Simulation summary

According to DFT (PBEsol), ReO3-type scandium(III) fluoride (remark: of the electrons alone, at long wavelengths) has a RI of 1.50 and a birefringence δ of 0.000. When it is measured, the refractive index is 1.4 (single crystal, refractometry at 589 nm).
According to r2SCAN+rVV10, tetragonal Ba3Zr2S7 (space group P4_2/mnm) has an a-axis lattice constant of 7.094 Å and a c of 25.373 Å. When it is measured, a = 7.079, c = 25.437 Å (n=2 Ruddlesden-Popper, with octahedral rotation, single crystal, single-crystal X-ray diffraction).
According to r2SCAN+U+rVV10 with independent particles and r2SCAN+U+rVV10's gap, CdCl2-type CoCl2 (space group R-3m) (on the r2SCAN+U+rVV10 structure) has an optical dielectric constant of 3.83.
According to RPBE, 2H-SnS2 (space group P-3m1) (remark: it relaxed far from the starting structure) has a static dielectric constant of 10.9. Measurements on it find a static permittivity of 17.8 (in the basal plane).
At the optB88-vdW level, B2 IrAl (space group Pm-3m) shows a ΔE_f of -0.95 eV/atom. When it is measured, the formation enthalpy is -185 kJ/mol (give or take 0.018, by direct synthesis calorimetry).
At the r2SCAN+rVV10 level, vulcanite cupric telluride (space group Pmmn) shows an average volume per atom of 22.7 Å3/atom. In the lab, it shows a volume of 21.37 Å³/atom (diffraction).
At the rVV10 level, antifluorite dilithium telluride shows an a-axis lattice constant of 6.536 Å. In experiments on Li2Te (Fm-3m), a = 6.517 Å.
At the rev-vdW-DF2 level, 3R-zirconium(II) chloride shows an average volume per atom of 21.3 Å3/atom. Measurements on ZrCl2 (R3m) find a volume of 21.33 Å³/atom (diffraction).
According to HSE06 hybrid DFT, antifluorite sodium monosulfide has a ΔE_f of -1.16 eV/atom. Experimentally, it has a formation enthalpy of -365 kJ/mol (298 K, thermochemical tables).
According to revPBE+D3, Li2SiO3 (space group Cmc21) has a calculated lowest direct bandgap of 5.81 eV.
At the HSEsol level, monoclinic germanium monophosphide shows a calculated lowest direct bandgap of 1.50 eV. Experiment gives it a band gap of 0.9 eV.
According to r2SCAN meta-GGA, rocksalt scandium(III) nitride has an average volume per atom of 11.4 Å3/atom. When ScN (Fm-3m) is measured, the volume is 10.94 Å³/atom (diffraction).
At the PBE0 level, trigonal PGO (space group P3) shows an a-axis lattice constant of 10.363 Å and a c of 10.816 Å. As measured, it has a = 10.19, c = 10.624 Å (ferroelectric, trigonal P3).
According to rVV10, monoclinic Li3NiCoMnO6 (space group C2) has a ΔE_f of -1.78 eV/atom.
According to PBE+D3, 2-manganese tetraphosphide has a spin moment per Mn atom of 0.00 Bohr magnetons.
According to B3LYP, CdMoTeO6 (space group P-421m) has an a-axis lattice constant of 5.339 Å and a c of 9.613 Å. Experimentally, CdMoTeO6 (P-421m) has a = 5.284, c = 9.059 Å (powder X-ray diffraction).
At the r2SCAN+D3 level, MgS (space group F-43m) shows an a-axis lattice constant of 5.634 Å. As measured, MgS (F-43m) has a = 5.62 Å (zincblende).
At the HSEsol level, hambergite (Be2(BO3)(OH)) (remark: of the electrons alone, at long wavelengths) shows a RI of 1.59 and a birefringence δ of 0.0738. In the lab, it shows a refractive index of 1.59 (hambergite, at 589 nm, mean refractive index) and a size of the birefringence of 0.072 (hambergite, single crystal, at 589 nm).
At the vdW-DF2 level, wakefieldite (yttrium vanadate) shows a calculated lowest direct bandgap of 2.72 eV. When it is measured, the band gap is 3.7 eV (host lattice of activated phosphor).
At the r2SCANh level, rhombohedral antimony arsenide (space group R3m) shows an average volume per atom of 26.7 Å3/atom. In experiments on SbAs (R-3m), the volume is 25.35 Å³/atom (diffraction).
According to RPBE, melilite-type Sr2CdGe2OS6 has an average volume per atom of 26.1 Å3/atom.
At the HSE06, corrected for spin-orbit coupling level, cubic bismuth orthosilicate (space group I-43d) shows a ΔE_f of -1.94 eV/atom.
According to r2SCAN meta-GGA, CaTaO2N (space group Pmc21) has a calculated lowest direct bandgap of 2.03 eV. Measurements on CaTaO2N (perovskite, Pnma) find a band gap of 2.4 eV.
According to vdW-DF2, cubic barium boride (space group Pm-3m) has a calculated VBM–CBM gap of 0.15 eV.
According to DFT-LDA, orthorhombic LuNiC2 (space group Amm2) has an a-axis lattice constant of 3.374 Å, a unit-cell parameter b of 4.420 Å and a c of 5.823 Å. When LuNiC2 (Amm2) is measured, a = 3.447, b = 4.473, c = 5.979 Å (orthorhombic CeNiC2-type, Amm2 setting, powder XRD, on the paper's own axes).
At the PBE0 level, rutile-type zinc(II) fluoride shows an a-axis lattice constant of 4.736 Å and a c of 3.141 Å. As measured, it has a = 4.705, c = 3.134 Å (diffraction).
According to B3LYP, monoclinic aluminium trichloride (space group C2/m) (remark: it relaxed far from the starting structure) has a calculated VBM–CBM gap of 7.17 eV.
At the revPBE+D3 level, monoclinic double perovskite Sr2InNbO6 (remark: of the electrons alone, at long wavelengths) shows a RI of 2.17 and a birefringence δ of 0.0108.
According to r2SCAN0, PbCuAsS3 (space group Pmn21) has a ΔE_f of -0.44 eV/atom.
At the vdW-DF-cx level, C15 HfV2 (space group Fd-3m) shows a rigidity modulus μ of the isotropic aggregate of 3.59 GPa, an isotropic Young's modulus of 10.7 GPa, an aggregate Poisson's ratio of 0.489, a second-order elastic constant C11 of 163 GPa, a second-order elastic constant C12 of 152 GPa and a second-order elastic constant C13 of 152 GPa. In the lab, it shows a Poisson's ratio of 0.37 (300 K, ultrasonic), a C11 of 128 GPa (Laves C15, 200 K) and a C12 of 102 GPa (Laves C15, 200 K).
According to optB88-vdW, B1 lanthanum monophosphide has a calculated VBM–CBM gap of 0.00 eV.
At the PBE, Reuss's bound, as under hydrostatic pressure level, hexagonal Cs2W3O9(TeO3) (space group P6_3) shows a bulk modulus B_0 of 34 GPa.